Calculated properties

C$_{6}$H$_{11}$AuCl$_{2}$S$_{3}$ (P2$_{1}$2$_{1}$2$_{1}$), +1% uniaxial deformation along [001]
functional: r2SCAN+D3(BJ)-ATM
V/N: 12.3 Å³ per atom
experimental value: unstrained C6H11AuCl2S3 (P212121): volume = 12.47 Å³/atom (173 K, diffraction)

Cd$_{4}$MgS$_{4}$Te (R3m)
functional: r2SCAN+SOC
V/N: 26.6 Å³ per atom

PbBF$_{5}$ (Pmn2$_{1}$)
functional: r2SCAN
V/N: 12.3 Å³ per atom

L12 Fe3Ga (Pm-3m)
functional: LDA
V/N: 11.2 Å³ per atom
experimental value: volume = 12.45 Å³/atom (diffraction)

Co$_{13}$Rh$_{3}$ (Cmm2), -1% (010) biaxial strain
functional: SevenNet-0 (machine-learned potential)
V/N: 11.3 Å³ per atom

Sn$_{3}$NiEu (I4mm)
functional: r2SCAN
V/N: 23.9 Å³ per atom

Sc5SiSeS3 (Cm)
functional: PET-OMat-S (machine-learned potential)
V/N: 18.9 Å³ per atom

Ni$_{2}$Pt$_{2}$CoFe$_{3}$ (Pmmm), -1.5% uniaxial deformation along [100]
functional: PBEsol
V/N: 12.0 Å³ per atom

copper indium ditelluride (Pmn2$_{1}$)
functional: HSE06
V/N: 30.7 Å³ per atom
experimental value: CuInTe2 (I-42d): volume = 29.33 Å³/atom (diffraction)

NiCoFe$_{2}$ (P4/mmm)
functional: EAM (force field)
remark: doubtful: it relaxed to a cell whose proportions differ from the given one's by over 8%
V/N: 11.5 Å³ per atom

La3BiSe2 (P-3m1), +1% biaxial strain in the (0001) plane
functional: r2SCAN
V/N: 31.4 Å³ per atom

RhPd4Zn5 (P4/mmm)
functional: vdW-DF2
V/N: 15.8 Å³ per atom

ScSF (P4/nmm)
functional: B3PW91
V/N: 13.8 Å³ per atom

C4H8I4Sn (P-421c), +0.5% biaxial strain in the (110) plane
functional: HSE06+D3
V/N: 19.8 Å³ per atom
experimental value: unstrained C4H8I4Sn (P-421c): volume = 19.25 Å³/atom (298 K, diffraction)

Pt3AgCu4 (Pmm2), -1% uniaxial strain along [010]
functional: PBEsol
V/N: 13.5 Å³ per atom

Cu$_{2}$SrO$_{2}$ (I4$_{1}$/amd)
functional: r2SCAN
V/N: 14.7 Å³ per atom